Calculated properties

DFT (PBEsol) gives triclinic La$_{2}$FeCoO$_{6}$ (space group P$\bar{1}$) (uniaxially strained by +3% along [100]) a cell length a of 5.538 Å, a cell parameter along the b axis of 5.391 Å, a unit-cell parameter c of 5.409 Å, a density ρ of 7.177 g cm⁻³, a nearest-neighbor distance averaged over all atoms of 2.009 Å and a smallest first-neighbour distance of oxygen of 1.894 Å. PBE+D3(BJ) predicts that trigonal Al$_{2}$NP (space group P3m1) has a volume per atom of 14.9 Å³ per atom. optB88-vdW gives tetragonal SnCdO$_{2}$ (space group P4mm) (remark: doubtful: it relaxed to a cell whose proportions differ from the given one's by over 8%) a calculated band gap of 0.81 eV. hybrid DFT (HSE06) predicts that tetragonal SrFe$_{2}$ZrO$_{6}$ (space group P4/mmm) (pressure: 16 GPa) has a highest spin magnetic moment among all atomic sites of 0.870 Bohr magnetons. MACE-MPA-0 (machine-learned potential) gives tetragonal Sr$_{2}$PbHf$_{3}$O$_{9}$ (space group P4/mmm) a formation energy per atom of -3.25 eV/atom. MACE-MPA-0 (machine-learned potential) gives orthorhombic Fe$_{2}$CoNi (space group Pmmm) a lowest Γ-point phonon frequency excluding acoustic modes (imaginary reported as negative) of 109.5 1/cm. As measured, unstrained Sn (I4/mmm) has a volume of 29.51 Å³/atom (diffraction). DFT (r2SCAN) predicts that bct Sn (space group I4/mmm) ((110) biaxial strain, ε = +1.2%) has a volume per atom of 27.5 Å³ per atom. Experiment gives Ba2CoO6W (Fm-3m) an ordered moment of 2 μB (for Co, at 2 K, by neutron diffraction, on a powder). DFT (PBEsol) predicts that double perovskite Ba₂CoO₆W has a DOS near E$_{F}$ (about ±0.2 eV) of 0.469 states/eV per atom, a spin polarisation near the Fermi level of -99.97 % and a highest spin magnetic moment among all atomic sites of 2.588 Bohr magnetons. MACE-MPA-0 (machine-learned potential) predicts that cubic Li$_{8}$Te$_{3}$O (space group Pm$\bar{3}$m) has a formation energy per atom of -1.10 eV/atom. MACE-MPA-0 (machine-learned potential) predicts that trigonal Sn$_{2}$Ge$_{5}$C (space group P3m1) has a compression modulus of 64 GPa. DFT (PBE) gives monoclinic Nb$_{4}$AsP$_{3}$ (space group Cm) a ΔE relative to the Pmm2 configuration of 5.097 meV per atom. DFT (PBEsol) gives hexagonal AlHg (space group P$\bar{6}$m2) (remark: without LO-TO splitting) a top zone-centre optical mode of 209 1/cm. In the lab, Ag (Fm-3m) shows a bulk modulus of 100 GPa (approximate value). DFT-LDA predicts that cubic Ag (space group Fm$\bar{3}$m) has a compression modulus of 135 GPa. DFT (r2SCAN) predicts that a sheet of WO2 has a nearest-neighbor distance averaged over all atoms of 2.035 Å, a thickness excluding van der Waals radii of 2.451 Å, a cell length a of 2.815 Å and an average nearest-neighbor distance at the 3-coordinate O site of 2.035 Å. DFT (PBEsol) gives orthorhombic HfGe$_{3}$O$_{8}$ (space group Cmmm) (constrained to the HfTi$_{3}$O$_{8}$ lattice) a calculated direct gap E$_{g}$,dir of 0.764 eV. DFT (PBEsol) predicts that orthorhombic Ti$_{4}$Si$_{3}$Ge (space group Cmmm) has a volume per atom of 14.6 Å³ per atom. DFT (r2SCAN) predicts that Th2N2Se (space group I4/mmm) has a reciprocal of the direction-averaged inverse hole effective mass of 0.444 mₑ. r2SCAN+rVV10 predicts that a nanosheet of MoSeTe has an ionization energy of 5.17 eV. As measured, Tl2SnCl6 (Fm-3m) has a volume of 27.53 Å³/atom (diffraction). DFT (r2SCAN) gives cubic Tl$_{2}$SnCl$_{6}$ (space group Fm$\bar{3}$m) a volume per atom of 27.9 Å³ per atom. revTPSS predicts that hexagonal Sn$_{3}$C$_{2}$Ge (space group P6$_{3}$mc) ((0001) biaxial strain, ε = -1.5%) has a DOS near E$_{F}$ (about ±0.4 eV) of 0.283 states/eV per atom, a strain energy of 4.285 meV per atom and a mean in-plane normal stress in the tension-positive convention of -1.534 GPa. DFT-LDA gives monoclinic ZrTi$_{2}$N$_{3}$ (space group C2/c) (remark: doubtful: it includes the strain energy of another functional's geometry) a ΔE relative to the Immm configuration of 0.035 meV per atom. DFT-LDA gives monoclinic SnBr$_{4}$ (space group P2$_{1}$/c) (+1.5% shear, axes [010] and [001]) a calculated direct gap E$_{g}$,dir of 2.314 eV. Experimentally, TiO2 (anatase, I41/amd) has an electron mass of 1 m_e (approximate). WC gives rutile TiO$_{2}$ (space group P4$_{2}$/mnm) (remark: doubtful) a m$_{e}$* of 0.83 mₑ. DFT (PBEsol) predicts that hexagonal AgCuN (space group P6$_{3}$/mmc) (initially P63mc) has a volume per atom of 12.5 Å³ per atom. DFT (PBE) gives orthorhombic Ta$_{2}$MoSi$_{6}$ (space group C222) a DOS near E$_{F}$ (about ±0.2 eV) of 0.315 states/eV per atom. DFT (PBEsol) gives hexagonal Ge$_{3}$Si$_{3}$N$_{8}$ (space group P$\bar{6}$) ((0001) biaxial strain, ε = +3%) a mean in-plane normal stress in the tension-positive convention of 13.19 GPa. DFT (PBE) predicts that rhombohedral Sc$_{4}$InAl$_{2}$N$_{7}$ (space group R3m) has a volume per atom of 10.9 Å³ per atom. DFT (r2SCAN) predicts that cubic SrVO$_{3}$ (space group Pm$\bar{3}$m) (spin-restricted) has a DOS near E$_{F}$ (about ±0.4 eV) of 0.329 states/eV per atom. PET-OMat-S (machine-learned potential) predicts that orthorhombic PtPdSn$_{8}$ (space group C222) (remark: without LO-TO splitting) has a top zone-centre optical mode of 151 1/cm. PET-OMat-S (machine-learned potential) predicts that cubic KRbInLiCl$_{6}$ (space group F$\bar{4}$3m) has a polycrystalline longitudinal elastic wave velocity v$_{l}$ of 3.582 km s⁻¹, a speed of sound (shear waves, polycrystal) of 1.954 km s⁻¹ and a Debye temperature from elastic constants of 216.0 K. SCAN predicts that monoclinic Ge$_{4}$HfSnO$_{8}$ (space group P2/m) has a m$_{e}$* of 0.61 mₑ. rev-vdW-DF2 predicts that orthorhombic GaSbSeTe$_{2}$ (space group Imm2) has a DOS near E$_{F}$ (about ±0.2 eV) of 0.459 states/eV per atom.